DFT results

In₂Pb₂O₅ in No. 46
functional: r²SCAN
formation energy: -1.5 eV/atom

PbSi₇C₈ in No. 156, at 20 GPa
functional: r²SCAN
volume: 10 Å³/atom

AlGa₃Sb₄ in No. 156
functional: GGA-PBEsol
density: 5.222 g/cm³
mean distance to the nearest neighbour: 2.650 Å
lattice constant a: 4.320 Å
lattice constant c: 14.23 Å
mean distance from the Sb site to its 4 nearest neighbours: 2.653 Å

YScAl2N4 in P2/m
functional: GGA-PBE
volume: 11 Å³/atom

AlBN2 in R3m, +2% biaxial strain in the (0001) plane
functional: HSE06@PBE
calculated band gap: 4.5 eV

14H-SiC in P3m1, +1.6% uniaxial strain along [11-20]
functional: GGA-PBEsol
lattice constant a: 3.085 Å
lattice constant c: 35.22 Å
density: 3.181 g/cm³
mean distance to the nearest neighbour: 1.888 Å
shortest distance from Si to its first shell of neighbours: 1.887 Å
longest distance from Si to its first shell of neighbours: 1.901 Å
measured: unstrained SiC (P3m1): a = 3.08, c = 35.277 Å (diffraction); unstrained SiC (carborundum): density 3.17 g/cm³

B2 YRh in Pm-3m, -2.25% uniaxial strain along [001]
functional: PET-OMAD-S (machine-learned potential)
energy relative to the unstrained cell: 2.254 meV/atom
uniaxial stress, positive in tension: -1.754 GPa

CoPd2Si6 in P-3m1
functional: GGA-PBEsol
volume: 15 Å³/atom